Formula & Symmetry & Case & Method & Remark & Result & measured \\
\hline
CdHgO$_2$ & P4/mmm & under biaxial strain of +3% in the (001) plane, other dimensions fixed & GGA-PBE & doubtful & energy relative to the unstrained cell 16.86 meV/atom & - \\
In$_3$P$_2$Sb & Imm2 & - & BLYP & - & bulk modulus 41 GPa & - \\
BaInBO$_3$F$_2$ & P$\bar{6}$2c & - & revPBE & - & energy of formation -2.5 eV/atom & - \\
Sr$_3$PSb & Pmm2 & - & GGA-PBEsol & - & computed smallest direct gap 0.221 eV & - \\
Zr$_2$RuPtNi$_2$Si$_4$ & C222 & - & GGA-PBE & - & energy of formation -0.8 eV/atom & - \\
In$_2$GaAlN$_4$ & Aem2 & - & GGA-PBEsol & doubtful: it relaxed to a cell whose proportions differ from the given one's by over 8% & energy relative to the I-4 order 8.963 meV/atom & - \\
Ge$_2$Sc$_2$STe$_4$ & Cm & - & r²SCAN & - & computed smallest direct gap 1.278 eV & - \\
Pt$_3$Cd$_3$Ga$_2$ & Pmm2 & at 16 gigapascals & PET-MAD-S 1.6 (machine-learned potential) & - & volume 15 Å³/atom & - \\
rock salt NaF & - & - & PBE+D3(BJ) & - & static permittivity 5 & static permittivity = 5.08 (298 K, at 5 kHz) \\
AlB$_5$N$_6$ & Amm2 & - & PET-OMat-S (machine-learned potential) & doubtful: it includes the strain energy of another functional's geometry & energy of formation -1.0 eV/atom & - \\
Si3C2Ge & Pmm2 & +1.6% biaxial strain in the (010) plane & GGA-PBEsol & doubtful: the k-mesh, or the interpolation on it, may be too coarse & lattice constant a 3.138 Å; lattice constant b 10.46 Å; lattice constant c 4.883 Å; density 3.750 g/cm³; mean distance to the nearest neighbour 1.994 Å; shortest distance from Ge to its first shell of neighbours 2.315 Å & - \\
Ga$_2$In$_3$BN$_6$ & Amm2 & - & GGA-PBEsol & doubtful & density of states within about 0.4 eV of the Fermi level 0.115 states/eV per atom & - \\
ZrPCl & P3m1 & - & PBE+D3(BJ) & - & energy of formation -1.2 eV/atom & - \\
zinc blende GaP & F$\bar{4}$3m & - & GGA-PBE & - & bulk modulus 74 GPa & bulk modulus = 87.4 GPa (zincblende, EXAFS) \\
AgAl$_3$ & Pm$\bar{3}$m & - & MACE-MPA-0 (machine-learned potential) & - & volume 17 Å³/atom & - \\
InGaAl8Sb10 & Cm & - & r2SCAN+rVV10 & doubtful: it includes the strain energy of another functional's geometry & energy of formation -0.2 eV/atom & - \\
CuInSn$_2$ & P$\bar{3}$m1 & - & PET-OMat-S (machine-learned potential) & - & shear modulus (Hill average) 12.53 GPa; Young's modulus (Hill average) 34.21 GPa; elastic constant C11 67.88 GPa; elastic constant C12 37.36 GPa; elastic constant C13 36.85 GPa; elastic constant C33 41.19 GPa & - \\
Pt$_2$Cu$_3$Al$_5$ & P4/mmm & - & GGA-PBE & - & energy of formation -0.5 eV/atom & - \\
GaInO3 & R-3 & - & GGA-PBEsol & - & volume 11 Å³/atom & GaInO3 (P63/mmc): volume = 11.42 Å³/atom (diffraction) \\
w-AlN & - & - & GW (G0W0@PBE) & - & computed band gap 5.5 eV & band gap = 6.1 eV (wurtzite, 0 K) \\
Ga$_4$Al$_2$SbAs$_5$ & P3m1 & - & GGA-PBEsol & - & density 4.831 g/cm³; mean distance to the nearest neighbour 2.474 Å; lattice constant a 4.052 Å; lattice constant c 20.05 Å; mean distance from the Sb site to its 4 nearest neighbours 2.584 Å & - \\
In$_2$YAlN$_4$ & P3m1 & - & HSEsol & - & computed smallest direct gap 1.611 eV & - \\
Zn$_3$VN$_3$ & P6$_3$/mmc & - & WC & - & energy of formation -0.5 eV/atom & - \\
TiAu$_2$ & I4/mmm & - & r²SCAN & - & density of states within about 0.2 eV of the Fermi level 0.463 states/eV per atom; mean Fermi velocity 3.264 10⁵ m/s; spin polarisation near the Fermi level 45.01 %; largest spin moment on one atom 0.458 μB & - \\
Pb$_2$Hg$_3$S$_5$ & I$\bar{4}$m2 & (001)-plane biaxial strain: -3% & GGA-PBEsol & - & lattice constant a 4.145 Å; lattice constant c 32.83 Å; density 6.928 g/cm³; mean distance to the nearest neighbour 2.622 Å; shortest distance from Hg to its first shell of neighbours 2.546 Å; longest distance from Hg to its first shell of neighbours 2.548 Å & - \\
Y$_2$Sc$_3$AlN$_6$ & C2/m & - & r²SCAN & - & volume 12 Å³/atom & - \\
CdCl$_2$ & R$\bar{3}$m & (0001)-plane biaxial strain: +1.5% & LDA & - & volume 24 Å³/atom & unstrained CdCl2 (R-3m): volume = 24.94 Å³/atom (diffraction) \\
paraelectric SbSI & Pnma & uniaxial strain ∥ [010]: +1.2% & rev-vdW-DF2 & - & mean electron mass 0.33 m_e & - \\
HfTa$_2$NbN$_4$ & Cmmm & at 6 gigapascals & TPSS & - & density of states within about 0.2 eV of the Fermi level 0.374 states/eV per atom & - \\
Sc$_2$YGaN$_4$ & Pmmm & - & r²SCAN & - & lowest optical phonon at the zone centre (negative if imaginary) -130.7 cm⁻¹ & - \\
Li$_2$SrGeS$_4$ & I$\bar{4}$2m & - & LDA & - & computed smallest direct gap 1.876 eV & band gap = 3.75 eV (tetragonal) \\
B2 TiRu & Pm-3m & - & r²SCAN & without LO-TO splitting & top optical phonon 231 cm-1 & - \\